Computed values

RbSrBi [P4/nmm, #129] was studied in HLE17 (remark: doubtful), where its directionally averaged hole effective mass (harmonic mean) equals 1.290 mₑ.
Within Stillinger-Weber (force field), CdZn5S4Se2 [P3m1] (+6.75% shear strain between [0001] and [11-20]) is found to have a strain energy Es of 9.542 meV/atom and a τ_shear of 2.144 GPa.
CaCo₂Si₂ [I4/mmm, #139] was studied in r2SCAN+rVV10, where its density of electronic states g(E) within roughly 0.2 eV on either side of the Fermi level equals 0.351 states/eV per atom.
Within HSE06, Ti3O [R-3c] is found to have a volume of 13.4 Å3/atom. As measured, Ti3O (P-31c) has a volume of 13.72 Å³/atom (diffraction).
Al₂InBNP₃ [Cm, #8] was studied in r2SCAN, where its E_form equals -0.42 eV per atom.
Within HSE12s, PdPtNi₂Ge₂ [P4mm, #99] is found to have a density of electronic states g(E) within roughly 0.2 eV on either side of the Fermi level of 0.137 states/eV per atom.
Within r2SCAN, RbIrSe₂ [R3̄m, #166] is found to have a volume of 24.2 Å3/atom.
Within rev-vdW-DF2, PbTe2 [Pa-3] is found to have a volume of 39.6 Å3/atom.
Within HSE06, MgZnIn [F4̄3m, #216] is found to have a volume of 22.2 Å3/atom.
Within r2SCAN, Li₃MoO₃F₃ [R3, #146] is found to have a static relative permittivity of 9.7.
Within PET-MAD-S 1.6 (machine-learned potential), ordered Sn₀.₅Si₂Ge₀.₅C₂ [Cm, #8] is found to have an E_form of 0.16 eV per atom.
CaZnGe2 [R-3m] was studied in r2SCAN, where its E_form equals -0.21 eV per atom.
Li2ZnSc2Se4S [Cm] was studied in PBEsol, where its ⟨ε∞⟩ equals 5.586 and its directionally averaged long-wavelength refractive index equals 2.363.
Within HSE12s, Y₂CrN [R3̄m, #166] (remark: without LO-TO splitting) is found to have an ω_max(Γ) of 369 cm⁻¹.
Within r2SCAN, ordered Mg₀.₅Zn₀.₅S [I4̄2d, #122] (under 3 GPa) is found to have a static relative permittivity of 7.0.
AgTlTe [Pnma, #62] (+0.8% biaxial strain parallel to (001)) was studied in r2SCAN, where its volume equals 28.6 Å3/atom. When unstrained AgTlTe (Pnma) is measured, the volume is 27.44 Å³/atom (diffraction).